Computed values

Li-site Mn in cation-ordered rock-salt lithium orthoniobate (1 in 12) was studied in TASK, where its total magnetic moment per cell equals 4 μ_B and its largest local spin magnetic moment μ_spin equals 4.383 μ_B. Within HSE06, Ni-site Al in orthorhombic NiTi₄C₂ in Cmcm (1 in 6) is found to have a density of states N(E) averaged over approximately EF ± 0.4 eV of 0.390 states/eV per atom. Within PBEsol, trigonal Ga₂Zn₄CaSr₅ in P3m1 is found to have a ΔEf of -0.2 eV per atom. Within PBEsol, cubic Ru₆TiHfC in F4̄3m is found to have a density of states N(E) averaged over approximately EF ± 0.4 eV of 1.012 states/eV per atom and an excess enthalpy over a mechanical mixture of Fm3̄m Hf₂Ru₆C and Fm3̄m Ti₂Ru₆C of 10.66 meV/atom. A neutral Ca-on-La antisite defect in rhombohedral FeLaCa₂O₆ in R3̄ (40-atom cell) was studied in HSE06 (remark: not the ground state), where its calculated largest energy gap near the Fermi level equals 1.509 eV, its calculated occupied-unoccupied gap equals 0.000 eV, its total magnetic moment per cell equals 13 μ_B and its largest local spin magnetic moment μ_spin equals 2.900 μ_B. a (1 0 0)-oriented tetragonal TiGeO₄ surface in I4̄m2 (7.4 Å film) was studied in HSE06, where its average nearest-neighbor distance equals 1.818 Å, its distance between the top and bottom atomic planes of the slab equals 5.804 Å and its minimum interatomic distance equals 1.766 Å. a (1 0 0)-oriented orthorhombic MgCa₂Se₃ surface in Immm (8.1 Å film) was studied in PBEsol, where its IP equals 4.6 eV. Within SCAN, monoclinic Ta₂Zr₄Si₃C₂ in C2 (remark: doubtful: it includes the strain energy of another functional's geometry) is found to have a ΔEf of -0.4 eV per atom. rhombohedral AlCr₃Zn₂Se₈ in R3̄m was studied in LDA, where its largest local spin magnetic moment μ_spin equals 3.293 μ_B. Within r2SCAN+SOC, Se-site S (6-fold site) in tetragonal Sc₆YSe₈ in I4/mmm (1 in 16) is found to have a density of states N(E) averaged over approximately EF ± 0.4 eV of 0.433 states/eV per atom. The (010) surface of AlCu in P21/m (11.9 Å film) was studied in HSE12, where its density of states N(E) averaged over approximately EF ± 0.2 eV equals 0.253 states/eV per atom. The (010) surface of Sc3InN4 in Pmmn (11.3 Å film) was studied in HSE06, where its IP equals 4.3 eV. Within PBEsol, hexagonal SnAlNb₄C₂ in P6̄m2 is found to have a density of states N(E) averaged over approximately EF ± 0.4 eV of 0.448 states/eV per atom. Ge-site As in tetragonal Ru₄GeSi₃ in P4/mmm (1 in 4) was studied in BEEF-vdW (remark: doubtful: it includes the strain energy of another functional's geometry), where its energy of substitution equals 0.7 eV. Within HSE03, a (0 0 1)-oriented tetragonal WNb₂ surface in I4/mmm (19.4 Å film) (remark: doubtful: it includes the strain energy of another functional's geometry) is found to have a surface formation energy of 2.6 J/m2. A neutral missing Y atom in cubic AlGaYLa in F4̄3m (32-atom cell, from the pure elements) was studied in PBEsol (remark: doubtful), where its formation energy E_f equals 2.4 eV. tetragonal MoTiNb₂C₄ in I4̄m2 was studied in SOGGA, where its calculated band gap equals 0.0 eV. Ti7NbN8 in R-3m was studied in HSE06, where its ΔEf equals -1.7 eV per atom. Within PBEsol, a (001) film of NbRh (about 11 Å thick, with V for the outermost Nb) is found to have a magnetic moment of 0.3 μ_B/atom. Within LDA, monoclinic KAsF₆ (potassium hexafluoroarsenate) in C2/m (remark: doubtful) is found to have a hole effective mass (harmonic mean over directions) of 9.165 m_e. Within LDA, the (11-20) surface of CsHSe in R3m (11.2 Å film) is found to have a calculated band gap of 2.7 eV. Bi substituting for Te in Cu3NiTe4 in P-43m (1 in 16) was studied in mBEEF, where its density of states N(E) averaged over approximately EF ± 0.4 eV equals 0.696 states/eV per atom. Within PBEsol, Si-site Fe in wurtz-stannite HgCu₂SiSe₄ (1 in 4) is found to have an energy of substitution of 1.1 eV. AlB2-type zirconium diboride was studied in r2SCAN+SOC, where its cell volume per atom equals 10 Å³ per atom. In the lab, it shows a volume of 10.18 Å³/atom (diffraction).